| Compound | Space group | Case | Functional | Remark | Result | experimental value |
|---|---|---|---|---|---|---|
| monoclinic Nb6C5 | C2/m | (110) surface, 9.0 Å film | DFT-PBEsol | - | WF 3.36 eV | - |
| cubic LaBi3Se4 | No. 221 | - | DFT (LDA) | - | cell volume per atom 27.8 Å³ per atom | - |
| ZrNCl | R-3m | sheet, 1 layer | r2SCAN+D3(BJ) | - | valence band maximum below the vacuum level 6.92 eV | - |
| α-Al2S3 | P61 | As substituting for S (site 2 of 3), 1 in 18 | MACE-MPA-0 (machine-learned potential) | - | substitution energy E_sub 2.27 eV | - |
| (11-20)-oriented trigonal ordered In0.5Ga0.5P surface | No. 156 | 8.0 Å film | DFT-PBEsol | - | surface energy σ 0.61 J m-2 | - |
| (001)-oriented monoclinic ordered PdGe0.5Si0.5 surface | No. 11 | 12.6 Å film | DFT-PBE | - | mean nearest-neighbour (NN) spacing 2.465 angstrom; slab thickness d between the centres of the outermost atoms 11.61 angstrom; shortest interatomic contact 2.417 angstrom | - |
| rhombohedral MgZnGe2O6 | No. 146 | - | DFT-PBEsol | - | computed bandgap 2.94 eV | - |
| (010)-oriented orthorhombic ordered Sn0.5Si0.5O2 surface | No. 65 | 13.0 Å film | DFT-PBE | - | E_vac − E_CBM 5.86 eV | - |
| tetragonal silver indium selenide (AgInSe2) | No. 129 | - | DFT-PBEsol | - | cell volume per atom 21.9 Å³ per atom | AgInSe2 (I-42d): volume = 27.27 Å³/atom (diffraction) |
| monoclinic molybdenum ditelluride (MoTe2) | No. 11 | atomically thin sheet, 1 layer | r2SCAN+rVV10 | - | WF 4.70 eV | MoTe2 (1T' (monoclinic), P21/m): work function = 4.5 eV (film, UPS) |
| monoclinic In2Sn | No. 12 | - | PET-MAD-S 1.6 (machine-learned potential) | - | cell volume per atom 26.4 Å³ per atom | - |
| NaCl-type thallium bromide | - | neutral interstitial H, 32-atom cell, Br-rich | DFT-r2SCAN | doubtful: it includes the strain energy of another functional's geometry | formation energy 2.14 eV | - |